{"formula": "Ca4TiN4", "sg": "P-1, triclinic", "case": "-2% uniaxial strain along [001]", "xc": "r2SCAN", "volume [Å³/atom]": 15.7, "measured": "unstrained Ca4TiN4 (P-1): volume = 15.77 Å³/atom (diffraction)"}
{"formula": "ordered Ge1.25Si1.75C", "sg": "Pm, monoclinic", "case": "+2% uniaxial strain along [001]", "xc": "r2SCAN", "volume [Å³/atom]": 15.7}
{"formula": "Co8Fe4AlSi3", "sg": "Pm-3m, cubic", "case": "-1.5% biaxial strain in the (001) plane", "xc": "PET-OMat-S (machine-learned potential)", "volume [Å³/atom]": 11.1}
{"formula": "Ti3Au", "sg": "P4/mmm", "xc": "r2SCAN", "volume [Å³/atom]": 17.0, "measured": "Ti3Au (Pm-3m): volume = 17.83 Å³/atom (diffraction)"}
{"formula": "Sn3Pb5O8", "sg": "I4mm", "xc": "LDA", "volume [Å³/atom]": 18.4}
{"formula": "Sc4Pt3Zn", "sg": "P4/mmm", "case": "+0.8% biaxial strain in the (001) plane", "xc": "PBEsol", "volume [Å³/atom]": 17.5}
{"formula": "FeCo5Mg2", "sg": "I4/mmm, tetragonal", "xc": "PBEsol", "volume [Å³/atom]": 12.1}
{"formula": "NaNCO", "sg": "R3m, rhombohedral", "case": "+2.4% biaxial strain in the (0001) plane", "xc": "PBEsol", "volume [Å³/atom]": 14.7, "measured": "unstrained NaNCO (R3m): volume = 13.93 Å³/atom (diffraction)"}